{"formula": "ordered ScAs0.5Sb0.5", "sg": "#166", "xc": "SevenNet-l3i5 (machine-learned potential)", "B0 [GPa]": 72}
{"formula": "Cd4SnO5", "sg": "#79", "xc": "SOGGA", "calculated electronic band gap [eV]": 0.85}
{"formula": "NbCo2", "sg": "#12", "xc": "PBEsol", "avg. NN distance at the Nb site (12 neighbors) [Å]": 2.623}
{"formula": "Ga2AlSb2P", "sg": "Imm2", "xc": "SCAN+rVV10", "cell volume per atom [Å³/atom]": 25.5}
{"formula": "HfV2SSe5", "sg": "P3m1", "xc": "LDA", "magnetic moment [μB per atom]": 0.11}
{"formula": "C6H4Br2O2Te", "sg": "Pc", "xc": "rVV10", "remark": "without LO-TO splitting", "highest optical phonon frequency at Γ [cm^-1]": 3047}
{"formula": "hexagonal-diamond germanium", "xc": "Tersoff (force field)", "cell volume per atom [Å³/atom]": 22.6, "lab value": "Ge (Fd-3m): volume = 22.63 Å³/atom (298 K, diffraction)"}
{"formula": "BePb3S4", "sg": "#215", "case": "on the lattice of BeCd3S4", "xc": "TPSS", "mean density of states in a window of roughly ±0.2 eV centred on EF [states/eV per atom]": 0.250}
{"formula": "Ba2TiSnO6", "sg": "#123", "case": "+5.4% shear strain between [001] and [110]", "xc": "HSE06", "calculated smallest direct gap [eV]": 4.410, "total energy per atom referenced to zero strain [meV atom⁻¹]": 14.32, "shear stress σs [GPa]": 6.399}
{"formula": "SnSe", "case": "sheet, +6% biaxial strain in its plane", "xc": "WC", "E_vac − E_CBM [eV]": 3.79}
{"formula": "CoNi2Pd", "sg": "#123", "case": "-1% biaxial strain in the (001) plane", "xc": "MACE-MPA-0 (machine-learned potential)", "total energy per atom referenced to zero strain [meV atom⁻¹]": 2.044, "mean in-plane normal stress in the tension-positive convention [GPa]": -2.754}
{"formula": "LaY2Co4In2", "sg": "#12", "xc": "PBEsol", "spin polarization near EF [%]": -3.94, "maximum local spin moment [μB]": 0.566}
{"formula": "NiRuCu3", "sg": "#44", "xc": "PBEsol", "cell volume per atom [Å³/atom]": 11.6}
{"formula": "Ni2CuGa", "sg": "#123", "xc": "HSE06", "calculated electronic band gap [eV]": 0.00}
{"formula": "Ta2Mo5", "sg": "R-3m", "xc": "MS0", "mean density of states in a window of roughly ±0.2 eV centred on EF [states/eV per atom]": 0.445}
{"formula": "Hf4GaO8", "sg": "#216", "case": "-0.5% biaxial strain in the (001) plane", "xc": "LDA", "mean density of states in a window of roughly ±0.4 eV centred on EF [states/eV per atom]": 0.226}
{"formula": "AlB2-type CrB2", "sg": "P6/mmm", "xc": "WC", "mean density of states in a window of roughly ±0.2 eV centred on EF [states/eV per atom]": 0.746, "Fermi-surface average of vF [10⁵ m/s]": 2.906, "spin polarization near EF [%]": 41.71, "maximum local spin moment [μB]": 1.189, "lab value": "ordered moment = 0.5 μB (hexagonal C32 (AlB2-type), single crystal, for Cr, neutron scattering)"}
{"formula": "B3AlNP3", "sg": "#38", "xc": "r2SCAN+rVV10", "calculated electronic band gap [eV]": 0.57}
{"formula": "Sr2TeSe2", "sg": "#139", "xc": "rMS-RPBEl", "directional harmonic mean hole mass ⟨1/mh*⟩⁻¹ [m_0]": 0.639}
{"formula": "ZnGeSb2", "sg": "#160", "xc": "HSE06", "remark": "doubtful: it includes the strain energy of another functional's geometry", "ΔHf [eV/atom]": 0.00}
{"formula": "InAl2As2Sb", "sg": "#8", "case": "on the lattice of InAl2P2Sb", "xc": "r2SCAN+SOC", "directional harmonic mean hole mass ⟨1/mh*⟩⁻¹ [m_0]": 0.203}
{"formula": "Si3CO8", "sg": "#5", "xc": "vdW-DF2", "me* [m_0]": 0.58}
{"formula": "ordered Sr0.5Ca0.5Te2", "sg": "#125", "xc": "HSE06", "ΔHf [eV/atom]": -1.24}
{"formula": "ordered LuSe0.8S0.2", "sg": "#139", "case": "-1% biaxial strain in the (001) plane", "xc": "r2SCAN", "remark": "doubtful", "total energy per atom referenced to zero strain [meV atom⁻¹]": 2.722}